First-principles data

Q: What does EAM (force field) give for Ta7Mo (space group R-3m) (+1.2% uniaxial strain along [1-100])?
A: The volume is 17.7 Å³ per atom.

Q: What does DFT-PBEsol give for CoPt$_2$Cu$_2$Al (space group Fmm2, orthorhombic)?
A: The volume is 13.3 Å³ per atom.

Q: What does DFT-HSE06 give for Ni$_2$PtAl$_3$ (space group P3m1, trigonal) (ε$_{biax}$ = -0.5% in the (10$\bar{1}$0) plane)?
A: The volume is 13.4 Å³ per atom.

Q: What does DFT-PBEsol give for Y2PdCu3Ga4 (space group P-4m2)?
A: The volume is 16.8 Å³ per atom.

Task: estimate the MACE-MPA-0 (machine-learned potential) result for NbPt5Zn2 (space group I4/mmm) (-2% biaxial strain in the (001) plane).
Answer: volume 15.1 Å³ per atom

Task: estimate the DFT-r2SCAN result for Al$_3$GeN (space group Pm$\bar{3}$m, cubic) (under 12 GPa).
Answer: volume 12.5 Å³ per atom

Task: estimate the SCAN result for Mg$_2$NiLi (space group Fm$\bar{3}$m, cubic).
Answer: volume 15.6 Å³ per atom

Q: What does DFT-PBEsol give for WVSi4C6 (space group P3m1)?
A: The volume is 10.9 Å³ per atom.

Task: estimate the PET-MAD-S 1.6 (machine-learned potential) result for Bi$_3$SbS$_3$ (space group P2$_1$/m, monoclinic).
Answer: volume 30.9 Å³ per atom

Q: What does PET-OMat-S (machine-learned potential) give for EuHCl (space group P4/nmm, tetragonal) (+0.5% uniaxial strain parallel to [110])?
A: The volume is 18.9 Å³ per atom.

Q: What does r2SCAN+D3(BJ) give for Bi$_2$Se$_3$S (space group Cm, monoclinic)?
A: The volume is 26.9 Å³ per atom.

Task: estimate the PET-OMat-S (machine-learned potential) result for V$_4$W (space group I4/m, tetragonal).
Answer: volume 14.0 Å³ per atom

Q: What does DFT-PBEsol give for La$_4$In$_2$O (space group I4/mmm, tetragonal)?
A: The volume is 28.7 Å³ per atom.

Task: estimate the SevenNet-l3i5 (machine-learned potential) result for MgCeNi$_2$P$_2$ (space group P$\bar{3}$m1, trigonal).
Answer: volume 15.5 Å³ per atom

Task: estimate the N12 result for Li$_2$RhGa (space group F$\bar{4}$3m, cubic) (ε$_{biax}$ = -2.4% in the (001) plane).
Answer: volume 12.7 Å³ per atom
Experimentally, unstrained Li2RhGa (F-43m) has a volume of 13.72 Å³/atom (diffraction).

Q: What does DFT-PBEsol give for LuTaS4 (space group P2/c)?
A: The volume is 20.5 Å³ per atom.

Task: estimate the rev-vdW-DF2 result for Sn$_2$S$_3$Te (space group P3m1, trigonal) (+1.5% uniaxial strain parallel to [1$\bar{1}$00]).
Answer: volume 25.3 Å³ per atom

Task: estimate the DFT-r2SCAN result for Pt2AgNiSi4 (space group Pm) (+1.5% biaxial strain in the (001) plane).
Answer: volume 15.0 Å³ per atom

Q: What does PET-OMat-S (machine-learned potential) give for HfO2 (space group P3121)?
A: The volume is 24.9 Å³ per atom.
Experimentally, HfO2 (P21/c) has a volume of 11.53 Å³/atom (diffraction).

Task: estimate the r2SCAN+D3(BJ) result for C$_6$H$_5$NO$_3$ (space group P2$_1$/m, monoclinic) (under 4 GPa).
Answer: volume 8.2 Å³ per atom
In the lab, C6H5NO3 (P21/m) at ambient pressure shows a volume of 9.91 Å³/atom (125 K, diffraction).

Task: estimate the PET-OMat-S (machine-learned potential) result for Sc$_2$Ru$_3$Co (space group R$\bar{3}$m, rhombohedral) (+2% uniaxial strain parallel to [0001]).
Answer: volume 15.8 Å³ per atom

Q: What does DFT-r2SCAN give for V$_5$Ga$_4$ (space group I4/mmm, tetragonal) (ε$_{biax}$ = +2.25% in the (001) plane)?
A: The volume is 14.3 Å³ per atom.

Task: estimate the DFT-PBEsol result for YCu$_2$BiO$_2$Se$_2$ (space group Cmm2, orthorhombic).
Answer: volume 16.3 Å³ per atom

Task: estimate the DFT-PBEsol result for Ni$_2$FeTaO$_6$ (space group R3, rhombohedral).
Answer: volume 10.1 Å³ per atom

Task: estimate the r2SCAN+rVV10 result for Sn$_3$Ge$_{12}$Si (space group R3m, rhombohedral).
Answer: volume 24.6 Å³ per atom

Task: estimate the DFT-PBEsol result for TiAlO3 (space group R-3).
Answer: volume 9.6 Å³ per atom

Task: estimate the DFT-PBEsol result for Ca$_2$PdAu$_3$Cd$_2$ (space group P3m1, trigonal).
Answer: volume 21.0 Å³ per atom

Q: What does DFT-r2SCAN give for CoNiRu$_6$ (space group Cmmm, orthorhombic) (remark: doubtful)?
A: The volume is 13.5 Å³ per atom.

Task: estimate the SevenNet-0 (machine-learned potential) result for Mg$_2$ZrMoN$_4$ (space group P2/m, monoclinic).
Answer: volume 10.8 Å³ per atom

Task: estimate the PET-MAD-S 1.6+D3(BJ) (machine-learned potential) result for SnS2 (space group R-3m).
Answer: volume 22.9 Å³ per atom

Q: What does DFT-r2SCAN give for AgGaSe2 (space group P-4m2)?
A: The volume is 24.8 Å³ per atom.
In experiments on AgGaSe2 (I-42d), the volume is 24.26 Å³/atom (diffraction).

Task: estimate the DFT-PBEsol result for Au$_2$MnGeSe$_4$ (space group I$\bar{4}$2m, tetragonal).
Answer: volume 24.3 Å³ per atom